Simulation summary

Compound & Symmetry & System & Method & Remark & Result & experiment \\
\hline
Ag1 Pt1 W1 & P4/nmm, #129 & +2.4% biaxial strain in the (001) plane & optB88-vdW & - & DOS within ~0.2 eV of E$_F$ 0.423 states/eV per atom; strain energy per atom 18.52 meV atom⁻¹; average in-plane normal stress (+ tensile, − compressive) 7.125 GPa & - \\
wurtzite CdSe & P6$_3$mc, #186 & +2% uniaxial strain along [1-100], other dimensions held & LDA+SOC & doubtful: the gap is so narrow that the bands may be crossed or inverted & calculated smallest valence-to-conduction band gap at the same k-point 0.145 eV & unstrained CdSe (P63mc): band gap 1.7 eV (bulk) \\
Au2 Pt1 & C2/m, #12 & -1.2% uniaxial strain along [100] & r²SCAN & - & maximum distance from Au to its first-shell neighbors 2.906 angstrom; average transverse strain 0.599 % & - \\
Co1 K1 Te2 & R3m, #160 & on the lattice of KCoSe2 & r²SCAN & - & mean nearest-neighbor separation 2.649 angstrom; average of the 3 shortest interatomic distances from the Te site 2.481 angstrom & - \\
KMgBO3 & C2/c & - & PBEsol & - & wavenumber of the lowest-lying optical phonon at the Brillouin zone centre (negative if imaginary) 93.72 1/cm; one-third of the trace of the high-frequency dielectric tensor 2.838; static refractive index n(0) averaged over directions 1.685 & - \\
AlSiCN & P3m1 & at 2 GPa & PET-MAD-S 1.6 (machine-learned potential) & - & average volume per atom 10.3 Å³/atom & - \\
O4 Sn1 Zr1 & I$\bar{4}$m2, #119 & - & r²SCAN & doubtful & κ$_L$,c(300 K) 11.77 W m-1 K-1 & - \\
Au1 In1 Zr1 & F$\bar{4}$3m, #216 & -1.5% biaxial strain in the (111) plane & PBEsol & - & strain energy per atom 7.329 meV atom⁻¹; average in-plane normal stress (+ tensile, − compressive) -3.539 GPa & - \\
γ-Ni$_2$SiO$_4$ & - & -0.8% biaxial strain in the (110) plane & rigid-ion Morse (force field) & - & wavenumber of the lowest-lying optical phonon at the Brillouin zone centre (negative if imaginary) 162.0 1/cm & - \\
MgAl2S4 & R-3m & - & HSE06+D3(BJ) & - & calculated band gap 2.95 eV & MgAl2S4 (Pnma): band gap 4.33 eV (single crystal, 13 K, optical absorption) \\
In2Al2PSbAs2 & Pm & - & AM05 & - & formation energy from the elements -0.23 eV atom⁻¹ & - \\
Cs1 Nd1 S2 & R$\bar{3}$m, #166 & - & HSE06 & - & maximum local spin moment 2.988 Bohr magnetons & - \\
Y2CoPtC & P4/mmm & - & PBEsol & - & elastic stiffness constant C$_{33}$ 393.1 GPa; elastic stiffness constant C$_{44}$ 37.96 GPa; polarization-averaged intraband plasma energy 5.016 eV; in-plane Drude plasma frequency 3.959 eV; intraband plasma frequency ω$_p$ (E ∥ c) 6.643 eV; direction-averaged ρλ 11.84 10⁻¹⁶ Ω m² & - \\
Lu2 N1 Sn1 & R$\bar{3}$m, #166 & - & rev-vdW-DF2 & - & DOS within ~0.2 eV of E$_F$ 0.259 states/eV per atom; average band velocity magnitude at E$_F$ 6.593 10⁵ m/s & - \\
Gd3 O1 Sc1 & Pm$\bar{3}$m, #221 & +2.4% biaxial strain in the (001) plane, other dimensions held & MACE-MPA-0 (machine-learned potential) & not the ground state; without LO-TO splitting & highest-frequency Γ mode without LO–TO splitting 307 1/cm & - \\
S2 Sn5 Te3 & Cm, #8 & +2% biaxial strain in the (001) plane & SevenNet-0 (machine-learned potential) & - & wavenumber of the lowest-lying optical phonon at the Brillouin zone centre (negative if imaginary) 24.94 1/cm & - \\